| compound | space group | system | method | mean atomic volume [Å3/atom] | experiment |
|---|---|---|---|---|---|
| NaCl-type calcium monoselenide | - | -1.2% (001) biaxial strain | SevenNet-0 (machine-learned potential) | 26.1 | - |
| Ga2SbP | P-4m2 | - | DFT (PBE) | 25.4 | - |
| B3N2As | I-4m2 | +0.8% (001) biaxial strain | PET-MAD-S 1.6 (machine-learned potential) | 8.1 | - |
| rutile germanium(IV) oxide | - | +0.75% (001) biaxial strain | DFT (PBEsol) | 9.5 | unstrained GeO2 (P42/mnm): volume 9.21 Å³/atom (diffraction) |
| NaCl-type lithium hydride | - | - | DFT-LDA | 7.5 | volume 8.16 Å³/atom (diffraction) |
| Al2AsP | P-4m2 | (1,1) superlattice | PET-OMAD-S (machine-learned potential) | 21.6 | - |
| LaZn5 | P6/mmm | - | DFT (PBEsol) | 17.4 | volume 18.36 Å³/atom (296 K, diffraction) |
| Al3PAs2 | I-4m2 | - | PET-OMAD-S (machine-learned potential) | 22.0 | - |